DFT results

According to SCAN, In2La2BaSe7 [Pbam, orthorhombic] has a lattice parameter a of 12.217 angstrom, a lattice constant b of 13.032 angstrom and a lattice constant c of 4.215 angstrom.

At the vdW-DF-cx level, rock-salt AgCl [Fm-3m] shows a ΔHf of -0.49 eV atom⁻¹. As measured, it has a formation enthalpy of -127.07 kJ/mol, or -0.65849 eV/atom (298.15 K).

According to RPBE, EuLiPSe4 [Ama2, orthorhombic] (remark: it relaxed far from the starting structure) has a ΔHf of -0.86 eV atom⁻¹.

According to LAK, pyrite-type RhSe2 [Pa-3] has a lattice parameter a of 6.193 angstrom. In experiments on RhSe2 (Pa-3), a = 5.982 Å (diffraction).

According to HSE06, yttrium hexaboride [Pm-3m, cubic] has a modulus of elasticity in shear (isotropic) of 82.5 GPa, an aggregate Young's modulus of 215 GPa, a Poisson coefficient ν in the isotropic approximation of 0.302, a stiffness matrix element C11 of 485 GPa, a stiffness matrix element C12 of 28.7 GPa and a stiffness matrix element C13 of 28.7 GPa. As measured, it has a Young's modulus of 383 GPa.

According to r2SCAN0, Nd2Ti2O7 [P21] (remark: 4f levels left out) has a calculated direct band gap of 5.68 eV.

According to PBEsol, YNiGe3 [Cmmm] has an atomic volume of 17.5 A^3/atom.

At the SCAN level, sapphire (aluminum(III) oxide) shows a modulus of elasticity in shear (isotropic) of 169 GPa, an aggregate Young's modulus of 417 GPa, a Poisson coefficient ν in the isotropic approximation of 0.235, a stiffness matrix element C11 of 512 GPa, a stiffness matrix element C12 of 168 GPa and a stiffness matrix element C13 of 122 GPa. Experimentally, it has a shear modulus of 160 GPa (typical, >99% Al2O3 sintered ceramic), a Young's modulus of 379 GPa (ceramic, 99.5% alumina), a Poisson's ratio of 0.25 (engineering ceramic), a C11 of 496 GPa (α, single crystal), a C12 of 163 GPa (sapphire, single crystal) and a C13 of 111 GPa (trigonal, single crystal, 298 K, adiabatic).

According to BEEF-vdW, with its ensemble's spread, Ta5Ge3 [I4/mcm, tetragonal] has a ΔHf of -0.33 eV atom⁻¹.

According to HSEsol, mercury difluoride [Fm-3m, cubic] has an atomic volume of 13.8 A^3/atom. As measured, it has a volume of 14.17 Å³/atom (diffraction).

According to vdW-DF-cx, trichromium dicarbide [Pnma, orthorhombic] has a lattice parameter a of 5.436 angstrom, a lattice constant b of 2.771 angstrom and a lattice constant c of 11.374 angstrom. Experiment gives it a = 5.553 Å (on the paper's own axes).

According to PBE+U, Mn2BaP2 [I4/mmm, tetragonal] has a P-wave velocity of 4.32 km/s, a vT of 2.43 km/s and a Debye temperature of 277 K. When it is measured, the Debye temperature is 348 K (ThCr2Si2-type tetragonal, single crystal, calorimetric, low-temperature heat capacity).

According to vdW-DF-cx, tetragonal caesium superoxide [I4/mmm, tetragonal] has a lattice parameter a of 4.342 angstrom and a lattice constant c of 7.252 angstrom. Measurements on CsO2 (I4/mmm) find a = 4.469, c = 7.324 Å (295 K, synchrotron X-ray powder diffraction).

According to r2SCAN, zinc-blende aluminium arsenide (r2SCAN-D4 optimized structure) has a high-frequency dielectric constant of 8.17. As measured, it has an electronic permittivity of 8.16.

According to an optimally tuned hybrid with spin-orbit coupling, rhombohedral zinc orthogermanate (structure from r2SCAN relaxation) has a calculated direct band gap of 5.29 eV. In experiments on it, the band gap is 4.68 eV.

At the r2SCAN level, C15 Fe2Y shows a spin moment of yttrium of 0.57 μB and a spin moment of iron of 2.57 μB. In the lab, it shows an ordered moment of 1.77 μB (MgCu2 type, for Fe).

At the r2SCAN+D3 level, CaTi2O4-type magnesium chromite shows a lattice parameter a of 2.832 angstrom, a lattice constant b of 9.458 angstrom and a lattice constant c of 9.640 angstrom. Experiment gives MgCr2O4 (Cmcm) a = 2.851, b = 9.489, c = 9.679 Å (powder, X-ray diffraction, on the paper's own axes).

At the r2SCAN+D4 level, B2 LuIr [Pm-3m] shows a lattice parameter a of 3.325 angstrom. When it is measured, a = 3.33 Å (CsCl type).

According to revTPSS, alpha-trizinc diphosphide has a ΔHf of -0.09 eV atom⁻¹. In experiments on Zn3P2 (P42/nmc), the formation enthalpy is -159 kJ/mol, or -0.3296 eV/atom (298 K, relative to white phosphorus).

According to DD-RSH-CAM with spin-orbit coupling, K3Ta2AsS11 [Cc] (on the r2SCAN structure) has a calculated VBM–CBM gap of 3.46 eV. Measurements on K3Ta2AsS11 (Cc) find an optical gap of 2.21 eV (powder, electronic absorption spectroscopy).

According to r2SCAN0, CdI2-type hafnium(IV) telluride has an atomic volume of 32.6 A^3/atom.

According to PBE, hexagonal Laves phase zirconium dialuminide has an atomic volume of 17.7 A^3/atom.

At the LDA level, monoclinic samarium(III) phosphate (remark: of the electrons alone, at long wavelengths) shows an index of refraction (n) of 1.89 and a birefringence Δn of 0.0735.

According to MS2, Sc2Al [P63/mmc] has a magnetic moment per atom of 0.12 μ_B/atom.